At the GGA-PBEsol level, cassiterite (SnO2) (remark: without LO-TO splitting) shows a top optical phonon of 733 cm-1. In experiments on it, the highest zone-centre phonon is 779.2 cm⁻¹ (rutile, powder, Raman).

At the GGA-PBEsol level, In2CdO4 (space group I4/mmm) (at 4 GPa) shows a volume of 12.6 Å³/atom. In experiments on In2CdO4 (Fd-3m) at ambient pressure, the volume is 13.75 Å³/atom (diffraction).

At the DFT-LDA level, GaAlBi2 (space group P-4m2) (+2% uniaxial strain along [001]) shows an energy relative to the unstrained cell of 1.813 meV/atom and a uniaxial stress, positive in tension of 0.986 GPa.

According to optB88-vdW, MgZnO2 (space group R-3m) has a calculated band gap of 2.57 eV. As measured, Mg0.5Zn0.5O (alloy) has a band gap of 4.5 eV (film, metastable solid solution).

According to HSEsol, V2CdO6 (space group Fm-3m, No. 225) (under 15 GPa pressure) has a calculated band gap of 0.96 eV.

According to GGA-PBE, Fe2SnPb (space group P-6m2) (remark: doubtful: it includes the strain energy of another functional's geometry) has an energy of formation of 0.18 eV/atom.

According to PBE0, Mg3Pb5S7Se (space group R3m) (+1.6% biaxial strain in the (0001) plane) has a calculated smallest direct gap of 1.728 eV.

According to HSE06@PBE, Ga3PAsSb (space group Imm2, No. 44) (uniaxial strain ε = +1.2% along [001]) has a calculated smallest direct gap of 0.953 eV.

At the CHGNet 0.3.0 (machine-learned potential) level, Ge3Si3N8 (space group Pm) (+1.5% uniaxial strain along [100]) shows an energy relative to the unstrained cell of 1.305 meV/atom and a uniaxial stress, positive in tension of 2.379 GPa.

According to GGA-PBEsol, MoNbN2 (space group P-3m1, No. 164) (-1% biaxial strain parallel to (10-10)) has a lattice constant c of 5.653 Å, a density of 8.990 g/cm³, a mean distance to the nearest neighbour of 2.164 Å, a shortest distance from Mo to its first shell of neighbours of 2.155 Å, a longest distance from Mo to its first shell of neighbours of 2.160 Å and a strain normal to the (10-10) plane of 0.798 %.

According to GW (G₀W₀@PBE), half-Heusler CoTiSb (space group F-43m, No. 216) (under 6 GPa pressure) has a calculated band gap of 1.46 eV.

At the LAK level, Ti2GeSi3 (space group C222) (+5.4% shear strain between [010] and [001]) shows a density of states within about 0.4 eV of the Fermi level of 0.336 states/eV per atom, an energy relative to the unstrained cell of 11.11 meV/atom and a shear stress of 4.474 GPa.

According to GGA-PBE, Al3InZn2O8 (space group Cm, No. 8) (ε_biax = -4.5% in the (010) plane, all other strains zero) (remark: doubtful) has a hole mass (harmonic mean over directions) of 1.903 m_e.

According to HSE06@PBE, RuYSr2O6 (space group R-3, No. 148) has a largest spin moment on one atom of 2.003 μB. Experimentally, RuYSr2O6 (P21/c) has an ordered moment of 1.96 μB (powder, for Ru, neutron diffraction).

At the r²SCAN level, NbCr3Ag2O8 (space group R-3m, No. 166) shows a net moment of 0.64 μB/atom.

At the GGA-PBEsol level, TiNbCu3 (space group I4mm) (+1% biaxial strain in the (001) plane) shows a lattice constant a of 3.105 Å, a lattice constant c of 14.25 Å, a density of 8.010 g/cm³, a mean distance to the nearest neighbour of 2.563 Å, a shortest distance from Cu to its first shell of neighbours of 2.509 Å and a longest distance from Cu to its first shell of neighbours of 3.178 Å.